{"compound": "titanium", "space_group": "P6/mmm", "experiment": "a = 4.625, c = 2.813 Å (ω, hP2, metastable, decompressed); Ti (P63/mmc): density = 4.5 g/cm³ (298 K)", "method": "r²SCAN", "unit-cell edge length a [Å]": 4.568, "length of lattice vector c [Å]": 2.824, "mass density [g/cm3]": 4.672, "average nearest-neighbour interatomic distance [Å]": 2.700, "shortest bond length from Ti to its first coordination sphere [Å]": 2.637, "maximum distance from Ti to its first-shell neighbors [Å]": 2.992}
{"compound": "TaNbRuCo3", "space_group": "R3m", "system": "under biaxial strain of +0.8% in the (11-20) plane", "method": "PBEsol", "unit-cell edge length a [Å]": 4.761, "length of lattice vector c [Å]": 12.07, "mass density [g/cm3]": 11.68, "average nearest-neighbour interatomic distance [Å]": 2.507, "shortest bond length from Nb to its first coordination sphere [Å]": 2.776, "maximum distance from Nb to its first-shell neighbors [Å]": 2.966}
{"compound": "C40H60N2O6", "space_group": "P-1", "system": "at 4 GPa", "experiment": "C40H60N2O6 (P-1): a = 5.097, b = 10.746, c = 16.604 Å (single crystal, 120 K, single-crystal X-ray diffraction, on the paper's own axes)", "method": "rVV10", "unit-cell edge length a [Å]": 4.557, "b [Å]": 10.05, "mass density [g/cm3]": 1.511, "average nearest-neighbour interatomic distance [Å]": 1.125, "shortest bond length from N to its first coordination sphere [Å]": 1.357, "maximum distance from N to its first-shell neighbors [Å]": 1.469}
{"compound": "CuInSnTeSe3", "space_group": "P1", "system": "-1.2% uniaxial deformation along [010]", "method": "HSE06", "unit-cell edge length a [Å]": 5.775, "b [Å]": 5.846, "length of lattice vector c [Å]": 7.090, "mass density [g/cm3]": 5.507, "average nearest-neighbour interatomic distance [Å]": 2.525, "shortest bond length from Cu to its first coordination sphere [Å]": 2.470}
{"compound": "manganese monoselenide", "space_group": "P-3m1", "experiment": "MnSe (P-3m1): a = 4.3 Å (film, 1 layer, low-temperature STM); MnSe (cubic, Fm-3m): density = 5.59 g/cm³ (288 K)", "method": "r²SCAN+rVV10", "unit-cell edge length a [Å]": 4.216, "length of lattice vector c [Å]": 6.307, "mass density [g/cm3]": 4.582, "average nearest-neighbour interatomic distance [Å]": 2.534, "shortest bond length from Mn to its first coordination sphere [Å]": 2.534, "maximum distance from Mn to its first-shell neighbors [Å]": 3.051}
{"compound": "MoCo4Al5", "space_group": "P4/mmm", "system": "under biaxial strain of +2.4% in the (001) plane", "method": "r²SCAN", "unit-cell edge length a [Å]": 2.887, "length of lattice vector c [Å]": 14.81, "mass density [g/cm3]": 6.276, "average nearest-neighbour interatomic distance [Å]": 2.492, "shortest bond length from Co to its first coordination sphere [Å]": 2.449, "maximum distance from Co to its first-shell neighbors [Å]": 2.477}
{"compound": "Pd3SeS5", "space_group": "R3", "system": "under biaxial strain of -1% in the (0001) plane", "method": "r²SCAN+D3(BJ)", "unit-cell edge length a [Å]": 6.147, "length of lattice vector c [Å]": 14.67, "mass density [g/cm3]": 5.795, "average nearest-neighbour interatomic distance [Å]": 2.397, "shortest bond length from Se to its first coordination sphere [Å]": 2.485, "maximum distance from Se to its first-shell neighbors [Å]": 2.485}
{"compound": "ZrSnPt2Se8", "space_group": "P1", "system": "under biaxial strain of +1% in the (001) plane", "method": "r²SCAN+rVV10", "unit-cell edge length a [Å]": 7.179, "b [Å]": 7.187, "length of lattice vector c [Å]": 13.18, "mass density [g/cm3]": 6.999, "average nearest-neighbour interatomic distance [Å]": 2.558, "shortest bond length from Zr to its first coordination sphere [Å]": 2.600}
{"compound": "WIrCoCu", "space_group": "F-43m", "system": "at a pressure of 2 GPa", "method": "PBEsol", "unit-cell edge length a [Å]": 5.917, "mass density [g/cm3]": 15.99, "average nearest-neighbour interatomic distance [Å]": 2.562, "shortest bond length from Ir to its first coordination sphere [Å]": 2.562, "maximum distance from Ir to its first-shell neighbors [Å]": 2.562, "volume strain εV [%]": -0.691}
{"compound": "orthorhombic NiGe", "space_group": "Pnma", "system": "-1.5% uniaxial strain along [001]", "experiment": "NiGe (Pnma): a = 5.4, b = 3.45, c = 5.85 Å (powder, X-ray diffraction, on the paper's own axes)", "method": "r²SCAN", "unit-cell edge length a [Å]": 5.340, "b [Å]": 3.456, "length of lattice vector c [Å]": 5.721, "mass density [g/cm3]": 8.263, "average nearest-neighbour interatomic distance [Å]": 2.321, "shortest bond length from Ni to its first coordination sphere [Å]": 2.321}
{"compound": "BaBiSe2F", "space_group": "P4/nmm", "method": "HSE06", "unit-cell edge length a [Å]": 4.258, "length of lattice vector c [Å]": 14.99, "mass density [g/cm3]": 6.395, "average nearest-neighbour interatomic distance [Å]": 2.706, "shortest bond length from F to its first coordination sphere [Å]": 2.645, "maximum distance from F to its first-shell neighbors [Å]": 2.645}
{"compound": "Hf2Zr2N3", "space_group": "R3m", "system": "-1.6% uniaxial deformation along [0001]", "method": "r²SCAN", "unit-cell edge length a [Å]": 3.220, "length of lattice vector c [Å]": 31.32, "mass density [g/cm3]": 10.30, "average nearest-neighbour interatomic distance [Å]": 2.253, "shortest bond length from N to its first coordination sphere [Å]": 2.212, "maximum distance from N to its first-shell neighbors [Å]": 2.298}
{"compound": "PtZn8", "space_group": "I4/mmm", "method": "r²SCAN", "unit-cell edge length a [Å]": 8.164, "length of lattice vector c [Å]": 3.785, "mass density [g/cm3]": 9.453, "average nearest-neighbour interatomic distance [Å]": 2.695, "shortest bond length from Zn to its first coordination sphere [Å]": 2.691, "maximum distance from Zn to its first-shell neighbors [Å]": 2.729}
{"compound": "ordered Ge6.5Si0.5C", "space_group": "Cm", "method": "r²SCAN", "unit-cell edge length a [Å]": 25.72, "b [Å]": 3.812, "length of lattice vector c [Å]": 6.594, "mass density [g/cm3]": 5.287, "average nearest-neighbour interatomic distance [Å]": 2.239, "cell angle beta (conventional cell) [degrees]": 104.5}
{"compound": "V2IrNi2Si4", "space_group": "P3m1", "system": "-2% uniaxial deformation along [0001]", "method": "PBEsol", "unit-cell edge length a [Å]": 3.854, "length of lattice vector c [Å]": 9.785, "mass density [g/cm3]": 6.909, "average nearest-neighbour interatomic distance [Å]": 2.348, "shortest bond length from Ni to its first coordination sphere [Å]": 2.308, "maximum distance from Ni to its first-shell neighbors [Å]": 2.388}
{"compound": "VFeRhPt", "space_group": "Pmmm", "system": "at a pressure of 6 GPa", "method": "PBEsol", "remark": "doubtful", "unit-cell edge length a [Å]": 3.660, "b [Å]": 3.711, "length of lattice vector c [Å]": 3.776, "mass density [g/cm3]": 13.11, "average nearest-neighbour interatomic distance [Å]": 2.606, "shortest bond length from V to its first coordination sphere [Å]": 2.606}
{"compound": "Cs2AuH5", "space_group": "I4mm", "system": "under biaxial strain of -1% in the (001) plane", "method": "HSE06", "unit-cell edge length a [Å]": 6.253, "length of lattice vector c [Å]": 9.555, "mass density [g/cm3]": 4.159, "average nearest-neighbour interatomic distance [Å]": 2.052, "shortest bond length from Cs to its first coordination sphere [Å]": 3.145, "maximum distance from Cs to its first-shell neighbors [Å]": 3.341}
{"compound": "ordered W0.25Mo0.75S1.5Se0.5", "space_group": "Imm2", "system": "at a pressure of 0.5 GPa", "method": "r²SCAN+D3(BJ)", "unit-cell edge length a [Å]": 3.199, "b [Å]": 24.88, "length of lattice vector c [Å]": 5.535, "mass density [g/cm3]": 6.197, "average nearest-neighbour interatomic distance [Å]": 2.419, "shortest bond length from Se to its first coordination sphere [Å]": 2.516}
{"compound": "rocksalt lithium chloride", "experiment": "a = 5.13 Å (rock-salt (B1), 298 K), density = 2.068 g/cm³ (single crystal, 295 K)", "method": "PBEsol", "unit-cell edge length a [Å]": 5.061, "mass density [g/cm3]": 2.172, "average nearest-neighbour interatomic distance [Å]": 2.530, "minimum pair distance r_min around Li sites [Å]": 2.530}
{"compound": "PdInF6", "space_group": "P-1", "system": "-1.2% uniaxial deformation along [100]", "method": "r²SCAN", "unit-cell edge length a [Å]": 4.972, "b [Å]": 5.085, "length of lattice vector c [Å]": 5.568, "mass density [g/cm3]": 5.156, "average nearest-neighbour interatomic distance [Å]": 1.995, "shortest bond length from Pd to its first coordination sphere [Å]": 1.965}
{"compound": "Nb11W", "space_group": "Immm", "system": "-1.5% uniaxial deformation along [010]", "method": "r²SCAN", "unit-cell edge length a [Å]": 4.698, "b [Å]": 9.163, "length of lattice vector c [Å]": 9.919, "mass density [g/cm3]": 9.379, "average nearest-neighbour interatomic distance [Å]": 2.801, "shortest bond length from W to its first coordination sphere [Å]": 2.782}
{"compound": "MgY2SiO6", "space_group": "R-3", "method": "r²SCAN", "unit-cell edge length a [Å]": 5.304, "length of lattice vector c [Å]": 12.61, "mass density [g/cm3]": 5.287, "average nearest-neighbour interatomic distance [Å]": 1.902}
{"compound": "ScGaN2", "space_group": "P3m1", "method": "PBEsol", "unit-cell edge length a [Å]": 3.359, "length of lattice vector c [Å]": 5.235, "mass density [g/cm3]": 4.633, "average nearest-neighbour interatomic distance [Å]": 1.984, "shortest bond length from Ga to its first coordination sphere [Å]": 1.943, "maximum distance from Ga to its first-shell neighbors [Å]": 2.013}
{"compound": "Fe5PtPdNi3", "space_group": "Amm2", "method": "PBEsol", "unit-cell edge length a [Å]": 3.650, "b [Å]": 3.607, "length of lattice vector c [Å]": 17.94, "mass density [g/cm3]": 10.64, "average nearest-neighbour interatomic distance [Å]": 2.521}